When ZrLu₃Se₄ in Pm-3m, cubic (fixed Lu₃ZrS₄ cell) is calculated with DFT-PBEsol (remark: doubtful), the N(E) within ~0.2 eV of EF is 0.505 states/eV per atom. We ran DFT-PBE on NiCs₂AsI in Ima2, orthorhombic (remark: doubtful: it includes the strain energy of another functional's geometry) and found that its formation energy per atom is -0.47 eV atom⁻¹. We ran DFT (LDA) on Sn₂Ga₂Pt₃ in Cm, monoclinic and found that its N(E) within ~0.2 eV of EF is 0.410 states/eV per atom. When Na₂BaS₂ in P-3m1, trigonal is calculated with DFT-PBE, the formation energy per atom is -1.49 eV atom⁻¹. We ran WC on MoWP₃N in Cm, monoclinic (remark: doubtful: it includes the strain energy of another functional's geometry) and found that its formation energy per atom is -0.35 eV atom⁻¹. When a two-dimensional crystal of SnO is calculated with HSE06@PBE, the EA is 2.17 eV. We ran rev-vdW-DF2 on SeBr in Aea2, orthorhombic (pressure: 8 GPa) and found that its a is 14.02 Å, its cell length b is 5.650 Å, its ρ_calc is 5.891 g/cm³, its nearest-neighbor distance averaged over all atoms is 2.443 Å, its shortest bond length from Br to its first coordination sphere is 2.500 Å and its longest Br–neighbour distance in the first coordination sphere is 2.500 Å. In experiments on SeBr (Aea2), a = 14.069, b = 6.744, c = 5.309 Å (diffraction, on the paper's own axes). When a two-dimensional crystal of VHf₂S₄Se₂ is calculated with DFT-r2SCAN, the N(E) within ~0.2 eV of EF is 0.239 states/eV per atom, the electron spin polarization in an energy window around EF is 76.94 % and the maximum atom-resolved spin moment is 1.224 μ_B. We ran DFT-PBEsol on PtCoRuSi₆ in Cmcm, orthorhombic (remark: doubtful: it includes the strain energy of another functional's geometry) and found that its formation energy per atom is -0.47 eV atom⁻¹. We ran DFT-HSE06 on TiSiO₄ in P2, monoclinic and found that its calculated band gap Eg is 5.78 eV. We ran DFT-PBE on Ag₂I₃ in R-3c, rhombohedral and found that its ρ_calc is 6.014 g/cm³, its nearest-neighbor distance averaged over all atoms is 2.983 Å, its a is 7.486 Å, its cell length c is 20.36 Å and its mean distance between the iodine site and the 4 closest atoms is 3.001 Å. We ran DFT-r2SCAN on MoTa₂Si₆ in C222, orthorhombic and found that its formation energy per atom is -0.42 eV atom⁻¹. When Ga4Se3S in P3m1 is calculated with PBE+D3(BJ) (remark: doubtful), the ρ_calc is 4.789 g/cm³. When BiScNa₂Sb in P4/nmm, tetragonal (pressure: 1 GPa) is calculated with DFT-PBEsol, the N(E) within ~0.2 eV of EF is 0.840 states/eV per atom. When GeSi₄C₄Sn in Imm2, orthorhombic (+2% isotropic strain within the (001) plane) is calculated with DFT-PBE, the longest C–neighbour distance in the first coordination sphere is 1.968 Å and the out-of-plane strain normal to (001) is -1.269 %. We ran RPBE on V₂NbHfO₈ in C2/m, monoclinic (-1.2% isotropic strain within the (100) plane) and found that its N(E) within ~0.4 eV of EF is 0.487 states/eV per atom, its electron spin polarization in an energy window around EF is 98.98 % and its maximum atom-resolved spin moment is 1.439 μ_B. We ran DFT-r2SCAN on CsCl-type CuTi and found that its N(E) within ~0.2 eV of EF is 0.552 states/eV per atom, its average band velocity magnitude at EF is 3.982 10⁵ m/s, its electron spin polarization in an energy window around EF is -11.45 % and its maximum atom-resolved spin moment is 0.666 μ_B. When IrZrSi₂ in Pmn2₁, orthorhombic is calculated with PET-MAD-S 1.6 (machine-learned potential), the polycrystalline shear modulus in the Voigt-Reuss-Hill approximation is 61.25 GPa and the E_VRH is 163.9 GPa. When β′-ZnAu is calculated with DFT-PBEsol, the N(E) within ~0.2 eV of EF is 0.233 states/eV per atom, the average band velocity magnitude at EF is 15.22 10⁵ m/s, the ħω_p (directional average) is 9.486 eV and the orientation-averaged ρλ product is 8.159 10⁻¹⁶ Ω m². When galena (PbS) is calculated with AM05, the volume per atom is 25.8 A^3/atom. Experimentally, it has a volume of 25.91 Å³/atom (150 K, diffraction). We ran DFT-PBEsol on VTiSiGe in Pm, monoclinic (remark: without LO-TO splitting) and found that its maximum zone-center phonon frequency (no LO-TO splitting) is 382 cm^-1. We ran DFT-r2SCAN on GeSi₃ in P3m1, trigonal and found that its formation energy per atom is 0.02 eV atom⁻¹. We ran PBE0 on InAs (uniaxial [111] strain of +1.5%) and found that its calculated band gap Eg is 0.39 eV. Experimentally, unstrained InAs (zinc blende, F-43m) has a band gap of 0.42 eV. When Ti₃NbO₈ in Pmm2, orthorhombic (+4.5% isotropic strain within the (100) plane) is calculated with MACE-MPA-0 (machine-learned potential), the energy relative to the unstrained structure is 34.39 meV per atom and the average in-plane stress (σxx + σyy)/2 (tensile > 0) is 6.573 GPa. We ran PBEsol+D3(BJ) on Sn₂S₃Se in P3m1, trigonal (-1% isotropic strain within the (0001) plane) and found that its energy relative to the unstrained structure is 2.319 meV per atom and its average in-plane stress (σxx + σyy)/2 (tensile > 0) is -1.597 GPa. We ran PBE+D3(BJ) on MgCd2Zn2S5 in R3m and found that its volume per atom is 22.4 A^3/atom. We ran MACE-MPA-0 (machine-learned potential) on InGaAs2 in P3m1 and found that its formation energy per atom is -0.27 eV atom⁻¹. We ran GW (G0W0 from PBE) on NaF in P6₃/mmc, hexagonal and found that its calculated lowest direct bandgap is 10.12 eV. When NaF (Fm-3m) is measured, the band gap is 11.5 eV (approximate value). When Hg₂Cd₅SeTe₆ in Imm2, orthorhombic is calculated with PBE+D4 (remark: doubtful: it includes the strain energy of another functional's geometry), the formation energy per atom is -0.30 eV atom⁻¹. When InAlAsSb in P3m1 (+0.5% uniaxial strain along [11-20]) is calculated with DFT-PBEsol, the energy relative to the unstrained structure is 0.154 meV per atom and the uniaxial stress σ (positive in tension) is 0.341 GPa. We ran revPBE on BiTlSe₂ in R-3m, rhombohedral (+2% isotropic strain within the (0001) plane) and found that its energy relative to the unstrained structure is 4.546 meV per atom and its average in-plane stress (σxx + σyy)/2 (tensile > 0) is 1.132 GPa. We ran DFT-PBEsol on Ag₆MgCl₈ in Fm-3m, cubic (remark: doubtful) and found that its static relative permittivity is 10.1.